DFT results

Crystal & Symmetry & Case & Method & Calculated smallest direct gap [eV] & lab value \\
\hline
GeSb2Te4 & - & sheet & revPBE & 0.567 & - \\
SnSiO4 & P21 & at 7.5 GPa & HSE06@PBE & 4.690 & - \\
AlGaAs2 & P-4m2 & on the lattice of AlGaP2 & PBE & 1.386 & - \\
In3GaTe2Se2 & - & sheet, +1% uniaxial strain in its plane, at right angles to a shortest lattice vector & HSE06 & 2.062 & - \\
MgGaAlO4 & Imma & +3% biaxial strain in the (001) plane, other dimensions held & GLLB-SC & 6.284 & - \\
Al2PAs & P-4m2 & - & HSE06@PBE & 2.116 & - \\
InGaSe2 & - & two-dimensional structure, +1.6% uniaxial strain along a shortest lattice vector & HSE06@PBE & 2.496 & - \\
Pb4Mg4S7Se & Cm & +0.5% biaxial strain in the (100) plane & WC & 1.686 & - \\
NaH4BO4 & P21/c & at 0.5 GPa & PBE0@PBE & 7.841 & - \\
HfZr2GeS8 & Pmm2 & - & HSEsol & 0.818 & - \\
Hf8O13 & R-3 & +1.6% biaxial strain in the (10-10) plane & PBEsol & 0.944 & - \\
xanthoconite Ag3AsS3 & - & -2% uniaxial strain along [001] & r2SCAN & 2.051 & unstrained Ag3AsS3 (R3c): smallest direct gap = 2.17 eV (optical absorption) \\
cubic LaAlO3 & - & +2% biaxial strain in the (111) plane, other dimensions held & PW91 & 3.534 & unstrained LaAlO3 (R-3c): band gap = 5.6 eV (single crystal, optical measurement) \\
3C-SiC & F-43m & +2.4% uniaxial strain along [001], other dimensions held & HSE06@PBE & 5.731 & unstrained SiC (cubic, F-43m): smallest direct gap = 6.0 eV (300 K) \\
WO3 & R-3c & on the lattice of TeO3 & PBE & 1.519 & unstrained WO3 (P21/c): smallest direct gap = 3.5 eV (direct optical gap, photoelectrochemical) \\
BaTiO2S & Pm & -2.4% uniaxial strain along [010] & PBE & 1.777 & - \\